DFT results

LiNiTe2 in R-3m, no. 166 by DFT (PBEsol) => Debye temperature from elastic constants 204.4 K
SrLaCu4Si4 in Cmmm, no. 65 by DFT (LDA) => electronic DOS in a window of about ±0.4 eV centered on the Fermi energy 0.325 states/eV per atom, arithmetic mean of the Voigt and Reuss shear moduli 69.24 GPa, isotropic Young's modulus in the Voigt–Reuss–Hill (VRH) scheme 173.0 GPa, maximum zone-centre vibrational frequency of the computational cell 373.2 cm^-1, Hill-averaged Poisson ratio 0.249, longitudinal sound speed in the polycrystalline material 5.845 km/s
zinc-blende boron phosphide in F-43m, no. 216, -1.2% uniaxial strain parallel to [001] by PET-OMAD-S (machine-learned potential) => direction-averaged lattice contribution to the thermal conductivity at 300 K 461.4 W/(m K), lattice thermal conductivity perpendicular to the c axis at 300 K 467.8 W/(m K), lattice contribution to the c-axis thermal conductivity at 300 K 448.6 W/(m K), directionally averaged lattice thermal conductivity at 300 K without isotope scattering 512.4 W/(m K); vs lab value: unstrained BP (F-43m): thermal conductivity = 350 W/(m K) (300 K); unstrained BP (cubic, F-43m): thermal conductivity = 500 W/(m K) (298 K); unstrained BP (zincblende, F-43m): thermal conductivity = 4.6 W/(cm K), or 460 W/(m K)
Ti4TaC4 in I4/m by r2SCAN+SOC => calculated electronic band gap 0.0 eV
CdHg2Zn2Se5 in R3m, no. 160 by r2SCAN+D3(BJ) => formation energy from the elements -0.5 eV atom⁻¹
Al4PSb3 in P-4m2 by PET-OMat-S+D3(BJ) (machine-learned potential) => formation energy from the elements -0.1 eV atom⁻¹
BaSrMgAs2 in Cmc2_1, no. 36 by SG4 => transverse sound velocity v_t of the polycrystalline aggregate 2.347 km/s, Debye temperature from elastic constants 250.6 K
CaAgMgSi2 in I-4m2, no. 119, cell parameters taken from CaAgZnSi2 by MACE-MPA-0 (machine-learned potential) => softest optical mode frequency at q = 0 (negative if unstable) 88.14 cm^-1